SnCu2Pd2 (space group I4mm, #107), lattice fixed to that of Au2Cu2Sn
functional: DFT-PBEsol
remark: without LO-TO splitting
highest phonon wavenumber at q = 0 (without LO–TO splitting): 160 cm-1

Ta3Hf2N4 (space group P-3m1, #164)
functional: DFT-r2SCAN
mean density of states in a window of roughly ±0.2 eV centred on E_F: 0.327 states/eV per atom

SnWO5 (space group Amm2), on the lattice of IrWO5
functional: DFT-r2SCAN
minimum optical phonon frequency ω_min at the Γ point (imaginary modes negative): -189.2 cm-1

NiTiSi2 (space group Pmn21, #31)
functional: optB86b-vdW
mean density of states in a window of roughly ±0.2 eV centred on E_F: 0.372 states/eV per atom

Ba2AgBr5 (space group C2/c, #15)
functional: DFT-PBEsol
harmonic mean of the directional hole effective masses: 0.859 m₀
Voigt–Reuss–Hill shear modulus: 8.54 GPa
aggregate Young's modulus Y (VRH): 23.32 GPa
Poisson's ratio (Voigt–Reuss–Hill average): 0.366
polycrystalline P-wave velocity: 2.795 km/s

ordered Ta0.5Nb0.5Co3 (space group Fm-3m, #225), biaxially strained by +1% in the (110) plane
functional: PET-OMat-S (machine-learned potential)
mean atomic volume: 12 Å³ per atom

Ta2Ru2NiCo3 (space group C2/m)
functional: DFT-PBEsol
intrinsic resistivity at 300 K: 21 μΩ cm

niobium trialuminide (space group P4/mmm, #123)
functional: PET-OMAD-S (machine-learned potential)
mean atomic volume: 16 Å³ per atom

Au3AgZn2 (space group P4/mmm)
functional: DFT-r2SCAN
minimum optical phonon frequency ω_min at the Γ point (imaginary modes negative): 49.40 cm-1

elemental silicon-III
functional: DFT-r2SCAN
remark: without LO-TO splitting
highest phonon wavenumber at q = 0 (without LO–TO splitting): 462 cm-1
observed: Si (diamond cubic, Fd-3m): highest zone-centre phonon 520 cm⁻¹ (single crystal, micro-Raman)

RhLi2Sb (space group F-43m, #216)
functional: rev-vdW-DF2
remark: without LO-TO splitting
highest phonon wavenumber at q = 0 (without LO–TO splitting): 373 cm-1

CuSbS (space group C2/m, #12), under 3 GPa
functional: DFT-PBEsol
minimum optical phonon frequency ω_min at the Γ point (imaginary modes negative): 39.36 cm-1